chalcopyrite AgGaSe2 (I-42d) by HSE06@PBE -> computed E$_g$ 1.22 eV; vs experimental value: band gap 1.76 eV (powder, room-temperature reflectance)